Computed values

## PbAlO(BO3) [Pnma]
optB88-vdW results
a: 6.848 angstrom
b: 5.788 angstrom
c: 8.237 angstrom
lab value: a = 6.921, b = 5.713, c = 8.021 Å (295 K, powder neutron diffraction, on the paper's own axes)

## Tl2Hg3S4 [C2/c]
PBE+D3 results
a: 11.577 angstrom
b: 6.749 angstrom
c: 13.073 angstrom
∠(a, c): 114.74 degrees

## lawrencite (FeCl2) [R-3m]
r²SCAN+D3 results
remark: D3 may have made this false
a: 3.548 angstrom
c: 17.468 angstrom
lab value: a = 3.579 Å (CdCl2 type)

## C15 TaCo2 [Fd-3m]
r²SCANh results
a: 6.774 angstrom
lab value: a = 6.761 Å (C15, 298 K)